{"formula": "OSn", "sg": "Cmcm", "xc": "DFT (PBE)", "formation energy [eV atom⁻¹]": -1.1, "experiment": "OSn (romarchite, P4/nmm): formation enthalpy = -280.71 kJ/mol"}
{"formula": "MnN2Sb4Th3", "sg": "P4/nmm", "xc": "DFT (r2SCAN)", "calculated electronic band gap [eV]": 0.0}
{"formula": "CoF3Ne", "sg": "I4/mcm", "xc": "r²SCAN+U", "average volume per atom [Å^3/atom]": 11}
{"formula": "Hf2Pd2Sn", "sg": "P4/mbm", "xc": "DFT (r2SCAN)", "net magnetization [μ_B/atom]": 0.0}
{"formula": "Eu2Sn", "sg": "P6_3/mmc", "xc": "r²SCAN+rVV10", "formation energy [eV atom⁻¹]": -0.8}
{"formula": "Mn2Nb Laves phase", "xc": "DFT (r2SCAN)", "average volume per atom [Å^3/atom]": 15}
{"formula": "Cl6CrRu", "sg": "R-3", "xc": "r²SCAN+U", "average volume per atom [Å^3/atom]": 23}
{"formula": "PdB", "sg": "P63/mmc", "case": "(10-11) surface", "xc": "DFT (r2SCAN)", "γ_surf [J/m2]": 1.4}
{"formula": "elpasolite-type AlF6NaRb2", "xc": "r²SCAN, from the elastic constants", "compressional wave speed in the polycrystal [km s⁻¹]": 4.79, "transverse elastic wave velocity vt of the polycrystalline material [km s⁻¹]": 2.76, "Debye temperature (TD) derived from the elastic tensor [K]": 377}
{"formula": "beta-Br3CsPb", "xc": "hybrid DFT (HSE06)", "calculated electronic band gap [eV]": 2.4}
{"formula": "Ba4CoO5", "sg": "R-3m", "xc": "r²SCAN+U", "calculated minimum direct band gap [eV]": 2.00}
{"formula": "INa2O7V", "sg": "P-1", "xc": "r²SCAN+U", "bulk modulus B [GPa]": 43}
{"formula": "In2WO6", "sg": "Pbcn", "xc": "DFT (r2SCAN)", "net magnetization [μ_B/atom]": 0.0}
{"formula": "LaRhTe", "sg": "P6_3mc", "xc": "DFT (r2SCAN)", "N(EF) divided by the mean N(E) on the emptier side": 0.34, "avg. density of states g(E) (emptier side) [per eV per atom]": 0.55}
{"formula": "ScFe2", "sg": "Fd-3m", "xc": "DFT (r2SCAN)", "largest local moment [μB]": 2.46, "net magnetization [T]": 0.89, "absolute value of the spin polarization at EF [%]": 30, "FM stabilisation energy against the most favourable competing order [meV per magnetic atom]": 100, "experiment": "ScFe2 (P63/mmc): net moment = 0.773 μB/atom (at 4 K, from magnetisation isotherms, on a powder)"}
{"formula": "Cl3CsCu", "sg": "Pbcn", "xc": "DFT (PBE)", "largest local moment [μB]": 0.51, "net magnetization [T]": 0.00, "FM stabilisation energy against the most favourable competing order [meV per magnetic atom]": -3, "experiment": "Cl3CsCu (hexagonal, P6122): ordered moment = 0.58 μB (for Cu, 4.2 K)"}
{"formula": "GeMnNi", "sg": "R3m", "xc": "DFT (r2SCAN)", "average volume per atom [Å^3/atom]": 14}
{"formula": "As3Mn3Ni2Pd", "sg": "Imm2", "xc": "DFT (r2SCAN)", "bulk modulus B [GPa]": 119}
{"formula": "Mg2N3Nb", "sg": "C2/c", "xc": "DFT (PBE)", "calculated electronic band gap [eV]": 0.4}
{"formula": "CsNb3S6", "sg": "P-62m", "xc": "DFT (r2SCAN)", "formation energy [eV atom⁻¹]": -1.4}
{"formula": "LiSbO3", "sg": "C2/m", "case": "element: Li, temperature: 800, vacancies: 2", "xc": "PET-MAD, by classical dynamics", "log10 Li self-diffusivity (or upper limit) in MD simulations with a universal machine-learned force field at T = 800 K and 2% Li-site vacancy concentration [cm²/s]": -5.99, "log10 partial ionic conductivity of lithium at 800 K with 2% of Li sites unoccupied (MD with a universal ML force field, value or upper bound) [S/cm]": -1.08}
{"formula": "AcNa3O3", "sg": "Pm-3m", "xc": "DFT (r2SCAN)", "density [g/cm3]": 4.59, "energy above the convex hull of competing phases [meV atom⁻¹]": 41, "atomisation energy per atom [eV atom⁻¹]": 4.32}
{"formula": "O3-type CrNaS2", "sg": "R-3m", "xc": "r²SCAN+rVV10", "formation energy [eV atom⁻¹]": -1.3}
{"formula": "Ag2RbS4V", "sg": "I-42m", "xc": "hybrid DFT (HSE06)", "calculated electronic band gap [eV]": 0.6}
{"formula": "Cl5P", "sg": "R3m", "xc": "r²SCAN+D4", "net magnetization [μ_B/atom]": 0.0}
{"formula": "AlCu3Li2", "sg": "P4/mmm", "xc": "DFT (r2SCAN)", "formation energy [eV atom⁻¹]": -0.1}
{"formula": "HgO3Ta", "sg": "P-31m", "xc": "DFT (r2SCAN)", "net magnetization [μ_B/atom]": 0.0}
{"formula": "Ac2MnO6Pt", "sg": "P2_1/c", "xc": "r²SCAN+U", "density [g/cm3]": 9.87, "energy above the convex hull of competing phases [meV atom⁻¹]": 23}
{"formula": "ThCr2Si2-type Ir2LuSi2", "xc": "DFT (r2SCAN)", "bulk modulus B [GPa]": 197}
{"formula": "C5ScV4", "sg": "R-3m", "xc": "DFT (r2SCAN)", "density [g/cm3]": 5.41, "energy above the convex hull of competing phases [meV atom⁻¹]": 79, "atomisation energy per atom [eV atom⁻¹]": 6.62, "density of states at the Fermi energy [per eV per atom]": 0.42}
{"formula": "MnF2", "sg": "P-31m", "xc": "DFT (r2SCAN)", "largest local moment [μB]": 4.25, "net magnetization [T]": 0.51, "FM stabilisation energy against the most favourable competing order [meV per magnetic atom]": -35.3, "experiment": "MnF2 (rutile, P42/mnm): ordered moment = 5 μB (for Mn)"}
{"formula": "CuLuS3Sr", "sg": "Cmcm", "xc": "r²SCAN+rVV10", "density [g/cm3]": 5.64, "energy above the convex hull of competing phases [meV atom⁻¹]": -51, "atomisation energy per atom [eV atom⁻¹]": 5.26}